{"formula": "Ag1 Ba1 F1 Te1", "sg": "P4/nmm", "xc": "HSE06 hybrid DFT", "calculated least direct gap [eV]": 2.51, "calculated band gap with spin-orbit coupling [eV]": 2.26}
{"formula": "La₂Sn₂O₇ (lanthanum stannate)", "sg": "C2/m", "xc": "HSE06 hybrid DFT", "calculated least direct gap [eV]": 4.70, "expt.": "La2Sn2O7 (pyrochlore, Fd-3m): band gap 4.3 eV"}
{"formula": "CaCrO3", "sg": "Pnma", "xc": "HSE06 hybrid DFT", "calculated least direct gap [eV]": 2.34, "density [g/cm³]": 4.48, "energy above competing phases [meV/atom]": 64}
{"formula": "Bi1 In1 Te1", "sg": "Pnma", "xc": "HSE06 hybrid DFT", "calculated least direct gap [eV]": 0.54}
{"formula": "Cu2SiO3", "sg": "P212121", "xc": "HSE06 hybrid DFT", "calculated least direct gap [eV]": 1.66}
{"formula": "Ga1 O6 Ta1 Ti1", "sg": "P4₂nm", "xc": "HSE06 hybrid DFT", "calculated least direct gap [eV]": 3.56, "density [g/cm³]": 6.84, "energy above competing phases [meV/atom]": 34}
{"formula": "I1 K1 O6 Ti1", "sg": "P312", "xc": "HSE06 hybrid DFT", "calculated least direct gap [eV]": 4.03}
{"formula": "Ag16Hg8CrSi7O32", "sg": "P1", "xc": "HSE06 hybrid DFT", "calculated least direct gap [eV]": 1.31}
{"formula": "Ca₃Al₂O₆ (tricalcium aluminate)", "sg": "R3̄", "xc": "HSE06 hybrid DFT", "calculated least direct gap [eV]": 4.99}
{"formula": "Cd2 O1 S1", "sg": "Pna2₁", "xc": "HSE06 hybrid DFT", "calculated least direct gap [eV]": 1.65}
{"formula": "Ag2 Bi1 Cu1 O4", "sg": "P1", "xc": "HSE06 hybrid DFT", "calculated least direct gap [eV]": 1.21, "calculated band gap with spin-orbit coupling [eV]": 0.76}
{"formula": "C2 K2 Pd1", "sg": "P3̄m1", "xc": "HSE06 hybrid DFT", "calculated least direct gap [eV]": 2.31, "calculated band gap with spin-orbit coupling [eV]": 2.20, "expt.": "smallest direct gap 2.55 eV (powder, diffuse reflectance), optical gap 2.55 eV (at the absorption edge's inflection point, at an unstated temperature, by diffuse reflectance, on a powder)"}